Calculations on BaCo2P2O8 (R-3) with MACE-MPA-0 (machine-learned potential) yield a volume per atom of 12.8 A^3/atom. As measured, BaCo2P2O8 (R-3) has a volume of 12.15 Å³/atom (298 K, diffraction).